First-principles data

Ti3MoN4 (space group P-6m2) (on the lattice of W3MoN4) was studied in PBEsol, where its density of states within about 0.2 eV of the Fermi level equals 0.718 states/eV per atom.
Cu2CoCrO4 (space group C2/m) (+2.4% biaxial strain in the (001) plane) was studied in PBEsol+U (remark: doubtful: the run may have ended in a false, metastable or unconverged electronic or spin state), where its net moment equals 0.25 μB/atom.
Within r2SCAN, MgGaTlSe2Te2 (space group C2) is found to have a density of 5.438 g/cm³, a mean distance to the nearest neighbour of 2.559 Å, a lattice constant a of 8.415 Å, a lattice constant b of 12.01 Å, a lattice constant c of 5.939 Å and a β of the conventional cell of 133.6 °.
GaB3As3Sb (space group Cm) was studied in LDA, where its density of states within about 0.2 eV of the Fermi level equals 0.104 states/eV per atom.
Within B1WC, AgAlSnS4 (space group I-4) (+1.6% biaxial strain in the (001) plane) is found to have a calculated smallest direct gap of 2.810 eV.
Within PBEsol, TiPt4Al (space group Cmmm) (+2% biaxial strain in the (001) plane) (remark: without LO-TO splitting) is found to have a top optical phonon of 363 cm-1.
Within PBEsol+D3, ordered Ga0.25Al0.75N (space group C2/m) (-3% biaxial strain in the (001) plane, other dimensions held) is found to have a calculated band gap of 3.38 eV. When Ga0.25Al0.75N (alloy, wurtzite, P63mc) is measured, the band gap is 5.25 eV (film, 300 K, deep-UV photoluminescence).
Nb3VZn2C2 (space group P3m1) was studied in TPSS, where its volume equals 14.0 Å³/atom.
Ga2AlAsSe3 (space group Cm) was studied in PBE0-1/3, where its bulk modulus equals 44 GPa.
ordered Ga0.4Al0.6As (space group Cm) was studied in r2SCAN, where its volume equals 22.8 Å³/atom.
In5Al2P7 (space group R3m) was studied in PBEsol (remark: doubtful), where its static permittivity equals 12.9.
Within PBEsol, Ta2Nb2Co4Si3Ge (space group I-42m) is found to have a mean electron mass of 0.23 m_e.
Ca2AsSb2 (space group Immm) was studied in HSE06, where its volume equals 27.2 Å³/atom.
Within PBEsol, ordered Ta1.5Nb0.5Ni (space group Fmm2) is found to have a volume of 15.2 Å³/atom.
Within AM05, Ba2MgBi2 (space group Cmc2_1) is found to have a mean electron mass of 0.08 m_e.
Within r2SCAN, Sn3Pb3Si4Ge2 (space group Cm) is found to have an energy of formation of 0.20 eV/atom.